GaAl<sub>2</sub>N<sub>3</sub> (Cm, No. 8); G0W0@r²SCAN; theoretical G0W0 band gap to which the spectrum is shifted: 5.27 eV; vs measured: GaAl2N3 (alloy, P63mc): band gap 4.87 eV (film, optical transmittance and reflectance)
NiPd<sub>2</sub>Sn<sub>4</sub> (R-3m, No. 166); r2SCAN; net spin moment: 0.00 μ_B/atom